Simulation summary

Formula; Space group; System; measured; Method; Remark; Result
Sc5Co4Cu; P4/mmm; -; -; PET-OMat-S (machine-learned potential); -; "Hill-averaged shear modulus G_H 49.62 GPa; Hill-averaged Young's modulus 128.8 GPa; elastic stiffness c11 173.7 GPa; elastic stiffness c12 71.53 GPa; elastic stiffness c13 73.00 GPa; elastic stiffness c33 173.4 GPa"
RbNa2SbO4; I-42m, tetragonal; -; -; DFT (r2SCAN); without LO-TO splitting; highest-frequency Γ mode without LO–TO splitting 719 cm⁻¹
Hf2GeTiO8; Cmm2, orthorhombic; -; -; DFT (r2SCAN); -; average volume per atom 11.2 Å³/atom
V2Mo3; R-3m, rhombohedral; -; -; hybrid DFT (HSE06); -; ΔH_f -0.15 eV per atom
TiNbSiC; P-6m2, hexagonal; -; -; PET-OMat-S (machine-learned potential); -; average volume per atom 13.5 Å³/atom
CdHgZn5Te7; R3m; -; -; r2SCAN+D4; -; ΔH_f -0.48 eV per atom
SiSn; P-6m2, hexagonal; at 1.5 GPa; -; SCAN0; doubtful: the cell may not be fully relaxed; computed minimum vertical band gap 1.553 eV
K2PdPt2Te4; Fmmm, orthorhombic; -; -; HLE17; -; orientationally averaged effective hole mass (harmonic average) 0.884 m₀
RhPtZnIn; Pmmm, orthorhombic; -; -; DFT (PBEsol); -; ΔH_f -0.46 eV per atom
La2Pt4ZnAg3; C222, orthorhombic; -; -; rev-vdW-DF2; -; electronic density of states near the Fermi level (within about 0.2 eV) 0.376 states/eV per atom
Hf2GaN; P63/mmc; -; -; LAK; -; electronic density of states near the Fermi level (within about 0.2 eV) 0.293 states/eV per atom
MgBe2ZnSe2S2; P2, monoclinic; -; -; DFT (PBEsol); -; ΔH_f -0.93 eV per atom
LaIn2Al; P4/mmm; -; -; vdW-DF2; -; "elastic stiffness c33 63.71 GPa; elastic stiffness c44 22.78 GPa; VRH Poisson's ratio 0.266; longitudinal sound velocity v_l (polycrystalline) 3.435 km s⁻¹; isotropic aggregate V_S 1.938 km s⁻¹; Θ_D (elastic) 209.6 K"
TaHfMoRh; P4mm, tetragonal; -; -; DFT (r2SCAN); -; average volume per atom 16.9 Å³/atom
CdGa4P4Se; R3m, rhombohedral; -; -; PET-OMAD-S (machine-learned potential); -; bulk modulus B_0 72 GPa
Au5Cu; P4/mmm, tetragonal; -; -; r2SCAN+rVV10; -; ΔH_f -0.03 eV per atom
Cu2CdSiS4; I-42m, tetragonal; -; Cu2CdSiS4 (Pmn21): optical gap 2.52 eV (at an unstated temperature, by diffuse reflectance spectroscopy); hybrid DFT (HSE06); -; computed bandgap energy 2.24 eV
MnBi2; Pnnm; on the lattice of MnSb2; -; PET-OMat-S (machine-learned potential); -; lowest optical phonon frequency at Γ (imaginary shown as negative) 43.21 cm⁻¹
ReRhCoSi; F-43m, cubic; -; -; DFT (LDA); -; computed bandgap energy 0.00 eV
La2RuSe; R-3m, rhombohedral; -; -; DFT (LDA); -; ΔH_f -0.89 eV per atom
BaMg2As2; P-3m1, trigonal; on the lattice of BaMg2P2; -; N12; -; computed minimum vertical band gap 1.519 eV
aluminum monoxycarbide; I-42d, tetragonal; -; -; DFT (PBEsol); -; static relative permittivity 11.5
LiBa2CuP2; P-6m2, hexagonal; -; -; HSE12s; -; computed minimum vertical band gap 1.141 eV
SnGe; P6_3mc, hexagonal; -1% uniaxial strain along [0001]; -; mBEEF; -; average volume per atom 28.8 Å³/atom
CaIn2Zn3; P4/mmm, tetragonal; -; -; DFT (r2SCAN); doubtful; electronic density of states near the Fermi level (within about 0.4 eV) 0.337 states/eV per atom
Li6OSI2; Fm-3m, cubic; -; -; MACE-MPA-0 (machine-learned potential); -; ΔH_f -1.45 eV per atom
In2GaAl2P5; I-4m2, tetragonal; -; -; r2SCAN+D3(BJ); -; orientationally averaged effective hole mass (harmonic average) 0.278 m₀
LaNi2Ga; R-3m, rhombohedral; -; -; DFT (r2SCAN); -; "bulk resistivity × MFP, basal plane 9.501 10⁻¹⁶ Ω m²; (ρλ)_c 15.52 10⁻¹⁶ Ω m²"
silver aluminum oxide; P6_3/mmc, hexagonal; -1.5% biaxial strain in the (11-20) plane; -; GAM; -; "lowest optical phonon frequency at Γ (imaginary shown as negative) 43.22 cm⁻¹; average electronic part of the relative permittivity 5.185; polarization-averaged long-wavelength refractive index 2.277"
V3Ni2; I4/mmm, tetragonal; -; -; DFT (r2SCAN); without LO-TO splitting; highest-frequency Γ mode without LO–TO splitting 315 cm⁻¹
La2Cu2GeSn; P-6m2; -; -; DFT (PBEsol); -; bulk modulus B_0 79 GPa
MgCd2Zn3Se6; P3m1, trigonal; -; -; DFT (r2SCAN); -; computed bandgap energy 1.37 eV